First-principles data

PbCd₄S₃Se₂ [C2/m, monoclinic] was studied in N12 (remark: doubtful: it includes the strain energy of another functional's geometry), where its formation energy equals -0.40 eV per atom.
CdZrSi₂O₇ [C2, monoclinic] was studied in DFT-HSE06, where its volume per atom equals 12.4 Å³/atom.
Within DFT-PBEsol, In₂Ga₂P₃As [P3m1, trigonal] is found to have a volume per atom of 23.3 Å³/atom.
U2IrC2 [I4/mmm] was studied in DFT (LDA), where its volume per atom equals 14.3 Å³/atom. When U2IrC2 (I4/mmm) is measured, the volume is 15.12 Å³/atom (diffraction).
K₂SrPbSn₂O₇ [P3, trigonal] was studied in LAK, where its formation energy equals -1.90 eV per atom.
Within EAM (force field), Co7Au [Fm-3m] is found to have a volume per atom of 11.9 Å³/atom.
Within DFT-PBEsol, skutterudite CeRu₄Sb₁₂ is found to have a volume per atom of 23.3 Å³/atom.
Co2RhNi2Al5 [P4mm] was studied in DFT-r2SCAN (remark: doubtful), where its magnetic moment per atom equals 0.16 Bohr magnetons per atom.
TiPt5P [P4/mmm] (+3% biaxial strain in the (001) plane) was studied in DFT (LDA), where its calculated energy gap equals 0.00 eV.
Mn₂IrCo₂CuAl₂ [Fmm2, orthorhombic] was studied in SevenNet-0 (machine-learned potential), where its B_0 equals 146 GPa.
Mg₂NiO₄ [Cmmm, orthorhombic] was studied in DFT-r2SCAN, where its calculated direct gap E_g,dir equals 1.682 eV.
Be₂Hf [P6/mmm, hexagonal] (ε_[11-20] = +0.75%, uniaxial) was studied in PET-MAD-S 1.6 (machine-learned potential) (remark: without LO-TO splitting), where its highest-frequency Γ mode without LO–TO splitting equals 584 cm-1.
ordered SnSe₀.₇₅Te₀.₂₅ [Pm, monoclinic] was studied in DFT (LDA), where its calculated energy gap equals 0.41 eV.
Within DFT-r2SCAN, Ru₅Co₂ [C2/m, monoclinic] (parallel magnetic moments) is found to have a DOS within ~0.4 eV of E_F of 1.022 states/eV per atom, a spin polarisation near the Fermi level of -14.82 % and a largest atomic spin magnetic moment of 2.023 μB.
Within GAM, CuS₂O₇ [P-1, triclinic] (9 GPa) is found to have a magnetic moment per atom of 0.10 Bohr magnetons per atom.
ZnO [Pm-3m] was studied in DFT-HSE06 (remark: doubtful), where its calculated direct gap E_g,dir equals 2.095 eV. Experimentally, ZnO (wurtzite, P63mc) has a band gap of 3.35 eV (300 K, direct).
D022-TiNi₃ was studied in DFT-PBEsol, where its formation energy equals -0.45 eV per atom. In experiments on TiNi3 (hexagonal, P63/mmc), the formation enthalpy is -0.363 eV/atom (298 K).
Within DFT-PBEsol, Cs₃Cl₂Br [P-6m2, hexagonal] (ε_[0001] = +1.6%, uniaxial) is found to have a static dielectric constant κ of 6.0.
Within DFT-r2SCAN, Li₅HCl₄ [I4/mmm, tetragonal] is found to have a hole effective mass m_h* harmonically averaged over directions of 1.856 m_0.
Cd₃Dy [I4/mmm, tetragonal] was studied in DFT-PBEsol, where its formation energy equals -0.31 eV per atom.
Within r2SCAN+D3(BJ), SrBi2S4 [R-3m] is found to have a single-crystal elastic constant C13 of 21.62 GPa, a single-crystal elastic constant C33 of 41.20 GPa, a single-crystal elastic constant C44 of 21.09 GPa and a polycrystalline Poisson's ratio ν (Hill average) of 0.247.
SrCo₃B [Imma, orthorhombic] was studied in MACE-MPA-0 (machine-learned potential), where its volume per atom equals 15.0 Å³/atom.
Cu₄In₃Bi [C2/c, monoclinic] was studied in DFT-HSE06, where its calculated energy gap equals 0.00 eV.
Within SevenNet-0 (machine-learned potential), BeAu2GeO4 [I-4] (remark: without LO-TO splitting) is found to have a highest-frequency Γ mode without LO–TO splitting of 773 cm-1.
Within WC, Mg₂PbSnSe₄ [Pmm2, orthorhombic] is found to have a volume per atom of 24.7 Å³/atom.
KNaTa₂O₆ [Amm2, orthorhombic] (2.5 GPa) was studied in HSE06@PBE, where its calculated energy gap equals 4.04 eV.
Within DFT-PBEsol, Co₂FeNi₆ [C2/m, monoclinic] is found to have a DOS within ~0.2 eV of E_F of 1.068 states/eV per atom, a spin polarisation near the Fermi level of -68.94 % and a largest atomic spin magnetic moment of 2.646 μB.
Within DFT-r2SCAN, Ni₃In [P6₃/mmc, hexagonal] is found to have a magnetic moment per atom of 0.21 Bohr magnetons per atom.
NiZnCl₆ [R-3, rhombohedral] was studied in DFT-HSE06, where its calculated energy gap equals 1.27 eV.
Ca5B3O9F [Cm] (+2.25% shear strain between [100] and [010]) was studied in DFT-PBEsol (remark: doubtful), where its hole effective mass m_h* harmonically averaged over directions equals 2.898 m_0.
Within DFT (LDA), Ta₃Hg [Pm-3n, cubic] is found to have a volume per atom of 17.5 Å³/atom.
Au₄CuBi₄ [I-42m, tetragonal] was studied in MACE-MPA-0 (machine-learned potential) (remark: without LO-TO splitting), where its highest-frequency Γ mode without LO–TO splitting equals 164 cm-1.